1. WTa5CN5 [P3m1, trigonal]: DFT (PBEsol) minimum optical phonon frequency ω_min at the Γ point (imaginary modes negative) 70.24 cm⁻¹, ρph(300 K) in the ab plane 27.93 micro-ohm cm, c-axis resistivity due to electron-phonon scattering at 300 K 2646 micro-ohm cm, electron-phonon interaction constant lambda 0.208, conduction-electron mean free path at 300 K 6.548 nm
2. NiLiTe2 [R-3m, rhombohedral]: DFT (r2SCAN) product of resistivity and electron mean free path in the ab plane 11.20 10⁻¹⁶ Ω m², ρλ along the c-axis 18.25 10⁻¹⁶ Ω m²
3. SnPbGe4 [Imm2], +4.5% shear strain between [010] and [100]: DFT (PBEsol) minimum optical phonon frequency ω_min at the Γ point (imaginary modes negative) 29.51 cm⁻¹
4. GaIn3N3Sb [Pmm2, orthorhombic]: optB88-vdW near-Fermi-level density of states (DOS, window half-width ≈ 0.2 eV) 0.143 states/eV per atom
5. 10H-SiC [P3m1], +0.5% uniaxial strain along [0001]: DFT (LDA) theoretical direct gap Eg,dir 3.068 eV [experiment: unstrained SiC (3C, F-43m): smallest direct gap 6.0 eV (298 K)]
6. AlRhTa [Imma, orthorhombic]: MACE-MPA-0 (machine-learned potential) (remark: without LO-TO splitting) ω_max(Γ) 448 cm⁻¹
7. YVO4 [I41/amd], -1.5% biaxial strain in the (001) plane: TM cell volume per atom 13.1 Å³ per atom [experiment: unstrained YVO4 (I41/amd): volume 13.28 Å³/atom (diffraction)]
8. ZnCd6S2Se5 [R3m, rhombohedral]: DFT (LDA) cell volume per atom 25.8 Å³ per atom